post-perovskite calcium iridate, pressurized to 4 GPa by optB88-vdW (remark: doubtful) -> magnetic moment 0.07 μB per atom [experiment: CaIrO3 (Cmcm) at ambient pressure: saturation moment per atom 0.008 μB (polycrystal, 5 K, SQUID magnetometry)]
BaFe₂SnO₆ in R32, rhombohedral by DFT-PBEsol -> magnetic moment 0.62 μB per atom
CrNbVN₃ in P6̄2c, hexagonal by revPBE -> magnetic moment 0.22 μB per atom
wüstite (ferrous oxide) by LAK -> magnetic moment 2.00 μB per atom
NaMnF₄ in P2₁/c, monoclinic, FM ordering by DFT-PBE -> magnetic moment 0.67 μB per atom
titanium(III) chloride in P3̄1m, trigonal, lattice fixed to that of ZrCl₃ by vdW-DF-C09 -> magnetic moment 0.25 μB per atom
Rb₂AgMnF₆ in Fm3̄m, cubic by RPBE -> magnetic moment 0.40 μB per atom
manganese diiodide, two-dimensional (2D) nanosheet, lattice fixed to that of MgI₂ by PBE+D2 -> magnetic moment 1.67 μB per atom
Cu4Mn in R-3m, at 4.5 GPa by DFT (LDA) -> magnetic moment 0.41 μB per atom
HfMoTi₂O₈ in Pmmm, orthorhombic by vdW-DF-cx -> magnetic moment 0.15 μB per atom
Co₂Pd in P3̄m1, trigonal by DFT-PBEsol -> magnetic moment 1.24 μB per atom
K₂AgMnF₆ in Fm3̄m, cubic by DFT-r2SCAN -> magnetic moment 0.40 μB per atom
ordered MnZr₀.₅Ti₀.₅O₃ in R3, rhombohedral, +1.5% (0001) biaxial strain by DFT-PBE -> magnetic moment 0.00 μB per atom
double perovskite La₂CrFeO₆ in R3̄, rhombohedral, -3% [0001] uniaxial strain by AM05 (remark: not the ground state) -> magnetic moment 0.74 μB per atom
MnFe₄Pd₂Ni₃ in P4mm, tetragonal, +0.75% [100] uniaxial strain by DFT-PBE -> magnetic moment 1.75 μB per atom
Fe₃RhN in Pm3̄m, cubic by HSE03 -> magnetic moment 2.00 μB per atom [experiment: saturation moment per atom 1.66 μB (powder, saturation magnetisation)]
CoNi in P4/mmm, tetragonal by DFT-r2SCAN -> magnetic moment 1.26 μB per atom [experiment: Co0.5Ni0.5 (alloy, Fm-3m): saturation moment per atom 1.14 μB]
cubic CaVO3 in Pm-3m, at 9 GPa by DFT-PBE (remark: doubtful) -> magnetic moment 0.07 μB per atom
C14 ZrMn₂ by DFT (LDA) -> magnetic moment 0.00 μB per atom
hexagonal gadolinium(III) oxide by SCAN -> magnetic moment 2.80 μB per atom
ErNb in P6̄m2, hexagonal, lattice fixed to that of ErHf by PBEsol+U -> magnetic moment 1.44 μB per atom
MnFePd₃Ni₃ in P2/m, monoclinic by WC -> magnetic moment 1.18 μB per atom
CoPtCu in P3m1, trigonal, +0.8% (0001) biaxial strain by DFT-PBEsol -> magnetic moment 0.65 μB per atom
FeAg12Cd3 in Pmm2 by DFT-PBE -> magnetic moment 0.19 μB per atom